crystal & space group & system & method & remark & result & observed \\
\hline
ZrCo$_3$B$_2$ & R-3m & Nb replacing Zr (site 1 of 2), substitution level 1/6 & MS0 & doubtful: it includes the strain energy of another functional's geometry & substitution energy 0.64 eV & - \\
RuPt & P4/nmm & Al replacing Pt, substitution level 1/16 & GGA-PBEsol & - & density of states within about 0.4 eV of the Fermi level 0.889 states/eV per atom & - \\
InGa5Te3Se3 & - & neutral Te-on-Ga antisite (site 5 of 5) in a sheet, 36-atom cell & r²SCAN & doubtful & work function 4.65 eV & - \\
Zn2CuAg & Imma & - & r²SCAN & - & volume 14.1 Å³ per atom & - \\
Ag$_4$Al$_3$ & Immm & (1 0 0) facet, thickness t = 4.6 Å & GGA-PBEsol & - & surface energy 1.21 J/m² & - \\
BaSrInGaO5 & Cm & - & MACE-MPA-0 (machine-learned potential) & - & transverse speed of sound in a polycrystal 2.794 km/s; elastic Debye temperature 369.9 K & - \\
HfTiPt$_2$Se$_8$ & C2 & - & HISS & - & theoretical band gap 1.01 eV & - \\
Mg6IrPd2 & P-3m1 & neutral Mg vacancy (next to 3 Ir, 7 Mg and 4 Pd), 36-atom cell, from the pure elements & GGA-PBEsol & doubtful & defect formation energy 0.05 eV & - \\
Sr$_2$Bi$_2$O$_5$ & P2$_1$/m & Zr replacing Bi (site 1 of 2), substitution level 1/8 & DFT-LDA & doubtful: it includes the strain energy of another functional's geometry & substitution energy -5.45 eV & - \\
Au$_3$Cu & C2/m & Pt replacing Au (site 2 of 3), substitution level 1/24 & r²SCAN & - & substitution energy -0.21 eV & - \\
Pb$_7$Se$_4$Te$_3$ & Cm & - & GGA-PBEsol & - & lattice constant a 7.644 Å; lattice constant b 4.418 Å; lattice constant c 25.38 Å & - \\
LiCuAl$_2$Se$_4$ & I-42m & Ga replacing Al, substitution level 1/8 & r²SCAN & - & substitution energy 0.79 eV & - \\
Ti4Pd5Zn & P4/mmm & neutral Zn-on-Ti antisite (site 1 of 2), 40-atom cell & r²SCAN+SOC & - & density of states within about 0.4 eV of the Fermi level 0.931 states/eV per atom & - \\
BaCuO$_2$ & P3$_1$21 & neutral O vacancy, 36-site supercell & mBEEF & - & density of states within about 0.4 eV of the Fermi level 0.495 states/eV per atom & - \\
Ta$_5$Mn$_4$Fe & P4/mmm & (1 0 1) facet, thickness t = 8.9 Å & HISS & doubtful: it includes the strain energy of another functional's geometry & surface energy 1.98 J/m² & - \\
Na$_5$Li$_3$ & Im-3m & Mg replacing Na (next to 8 Na), substitution level 1/20 & HSE & doubtful: it includes the strain energy of another functional's geometry & substitution energy 0.35 eV & - \\
UCrC$_2$ & Pnma & Si replacing C (6-fold site), substitution level 1/16 & HSE & - & density of states within about 0.4 eV of the Fermi level 0.489 states/eV per atom & - \\
MgTe & R-3m & Bi replacing Te, substitution level 1/14 & r²SCAN+D4 & doubtful: it includes the strain energy of another functional's geometry & substitution energy 2.55 eV & - \\
Sn$_2$Si$_7$C$_3$ & Cm & - & r²SCAN-L & - & density of states within about 0.4 eV of the Fermi level 0.160 states/eV per atom & - \\
Ta2PdAl3 & P63/mmc & (10-10) surface, 4.5 Å film & HISS & doubtful: it includes the strain energy of another functional's geometry & surface energy 2.45 J/m² & - \\
zircon DyVO$_4$ & - & - & GGA-PBEsol & - & lattice constant a 7.121 Å; lattice constant c 6.229 Å; density 5.835 g/cm³; mean distance to the nearest neighbour 1.806 Å; shortest distance between two atoms 1.708 Å & a = 7.135, c = 6.288 Å (diffraction) \\
HgAs2 & P-3m1 & (11-20) surface, 9.2 Å film & vdW-DF3-opt2 & - & ionization potential 4.88 eV & - \\
2H-WTe2 & P63/mmc & neutral W interstitial, 24-atom cell, Te-rich & optB88-vdW & doubtful: it includes the strain energy of another functional's geometry & defect formation energy 3.78 eV & - \\
ScAgTe$_2$ & P-42$_1$m & - & PET-OMat-S (machine-learned potential) & - & volume 26.9 Å³ per atom & - \\
HMnNiO$_3$ & Cmc2$_1$ & - & GW (G0W0@r²SCAN) & - & theoretical widest gap near the Fermi level 3.344 eV; theoretical gap between filled and empty levels 3.344 eV & - \\
Zn$_3$CdSe$_8$ & R-3 & - & DFT-LDA & doubtful & mean electron mass 0.28 electron masses & - \\
Ag$_2$SiS$_3$ & Cmc2$_1$ & Ga replacing Si, substitution level 1/6 & r²SCAN & - & substitution energy 0.46 eV & - \\
YSi2 & P6/mmm & Sb substituting for Si, 1 in 24 & HSE & - & density of states within about 0.4 eV of the Fermi level 0.430 states/eV per atom & - \\
Ba$_2$Pd$_4$AuSn$_3$ & P-4m2 & - & DFT-LDA & - & density of states within about 0.4 eV of the Fermi level 0.541 states/eV per atom & - \\
Hf$_3$ZrS$_8$ & - & Se replacing S (next to 2 Hf and 1 Zr) in a sheet, substitution level 1/24 & mTASK & - & electron affinity 4.62 eV & - \\
Na$_3$LuCl$_6$ & R-3 & neutral Lu antisite on the Na site (site 1 of 2), 30-atom supercell, elemental reference states & SevenNet-l3i5 (machine-learned potential) & - & defect formation energy 1.75 eV & - \\
RuHfLa$_2$As$_2$O$_2$ & P$\bar{4}$m2 & - & vdW-DF & - & density of states within about 0.4 eV of the Fermi level 0.275 states/eV per atom & - \\